Formula, Space group, Theory, Remark, Formation energy [eV per atom], observed
Al3InBSb5, #160, HSE, doubtful: it includes the strain energy of another functional's geometry, 0.00, -
AlKS2, #15, r²SCAN, -, -1.51, -
cubic ruthenium diselenide, -, PET-OMAD-S (machine-learned potential), -, -0.49, "formation enthalpy -160 kJ/mol (at 298 K, from decomposition pressures)"
ordered W0.5Mo0.5Pt2, #123, GGA-PBEsol, -, -0.34, -
RhTa2, #140, GGA-PBEsol, -, -0.30, -
Ga7AlSe8, P3m1, DFT-LDA, doubtful: it includes the strain energy of another functional's geometry, -0.56, -
lanthanum sulfofluoride (LaSF), #166, r²SCAN, -, -3.38, -
Au4ZrMg2Ge, #123, SevenNet-0 (machine-learned potential), -, -0.44, -
ZrIrNiSi2, I-4m2, GGA-PBEsol, -, -0.91, -
InSBr, P3m1, r²SCAN+rVV10, -, -1.01, -
ordered Ga0.5Al0.5Te0.125Se0.875, #156, PET-MAD-S 1.6+D3(BJ) (machine-learned potential), -, -0.71, -
CaCuSi3, I4mm, HSE, doubtful: it includes the strain energy of another functional's geometry, -0.21, -
HgPb2S3, #63, DFT-LDA, -, -0.45, -
Sc4BSe3, #65, GGA-PBEsol, -, -1.42, -
ordered Mg0.5Cd0.5Se0.75S0.25, #1, SCAN+rVV10, -, -1.04, -
SnHgAg2TeSe3, #8, AM05, doubtful: it includes the strain energy of another functional's geometry, -0.19, -
AlTi4SiC2, #187, r²SCAN, -, -0.86, -
Al4Pt5W, #123, OFR2, doubtful: it includes the strain energy of another functional's geometry, -0.75, -
ordered Mg0.5Cd0.25Zn0.25O, #121, GGA-PBEsol, -, -1.93, -
Sn2Ge3S2Se3, R3m, MS0, doubtful: it includes the strain energy of another functional's geometry, -0.20, -
Ca2SrF6, #162, r²SCAN+D3(BJ), -, -4.15, -
Zn2Hg3CdS6, #156, r²SCAN, -, -0.55, -
Sc4SeS5, Pm, DFT-LDA, doubtful: it includes the strain energy of another functional's geometry, -1.97, -
SnCaTe2, #123, HSE, -, -1.05, -
barium monosilicide (BaSi), #63, HSE, -, -0.48, "formation enthalpy -100.2 kJ/mol (powder, Knudsen effusion vapour pressures)"
Sc4HgSb4S, #160, PET-OMat-S (machine-learned potential), -, -0.43, -
Y6P3Te2S, C2/m, GGA-PBEsol, -, -1.72, -
RbAgS, P-6m2, MACE-MPA-0 (machine-learned potential), -, -0.64, -
Li6As2O6SeS, R3, r²SCAN, -, -1.31, -
ordered Cs2CaTe1.5S0.5, #8, PET-OMat-S (machine-learned potential), -, -1.32, -
YK2SbTe4, #10, rSCAN, doubtful: it includes the strain energy of another functional's geometry, -1.12, -
SnNaI3, #36, rVV10, -, -1.13, -